First-principles data

MgZnHgTe₃ (space group #20)
functional: GGA-PBE
calculated bandgap energy: 0.90 eV

4H-barium manganite, (112̄0) in-plane biaxial strain of +3%
functional: GGA-PBEsol
remark: not the ground state
hole eff. mass (directional harmonic avg.): 1.806 m₀
maximum spin magnetic moment on a single atom: 2.426 μ_B
energy difference ΔE with respect to the unstrained lattice: 18.77 meV/atom
average in-plane stress (tensile positive): 7.738 GPa
measured: BaMnO3 (P63cm): ordered moment = 1.31 μB (for Mn, at 1.7 K, by neutron diffraction, on a powder)

perovskite potassium zinc fluoride (space group #221)
functional: MS2
effective mass of electrons: 0.44 m₀

AsTe (space group #225)
functional: GGA-PBE
remark: without LO-TO splitting
highest phonon wavenumber at q = 0 (without LO–TO splitting): 135 cm-1

face-centered cubic iridium
functional: GGA-PBEsol
volume: 14.0 Å3/atom
measured: volume = 14.15 Å³/atom (diffraction)

GeTiO₄ (space group #113), (001) in-plane biaxial strain of -1.6%
functional: PET-OMAD-S (machine-learned potential)
volume: 9.7 Å3/atom

MgZn₂O₃ (space group #156), at 12 gigapascals
functional: GGA-PBE
hole eff. mass (directional harmonic avg.): 0.678 m₀

Sb₂S₂Te (space group #139), at 2 gigapascals
functional: PET-OMat-S (machine-learned potential)
lowest ω_opt(Γ) (< 0 if imaginary): -64.22 cm-1

CuGaSiO4 (space group I212121), at 3 GPa
functional: HSE
calculated bandgap energy: 2.18 eV

In₃GaTe₄ (space group #121)
functional: GGA-PBEsol
lowest ω_opt(Γ) (< 0 if imaginary): -33.56 cm-1

Pt4SiGe (space group P-6m2)
functional: revPBE
DOS within ~0.2 eV of E_F: 0.466 states/eV per atom

GaAlP₂ (space group #115), uniaxial ε_[100] = +1.6%, ε_⊥ = 0
functional: r²SCAN+D3(BJ)
energy difference ΔE with respect to the unstrained lattice: 2.701 meV/atom
σ (uniaxial, tension positive): 2.715 GPa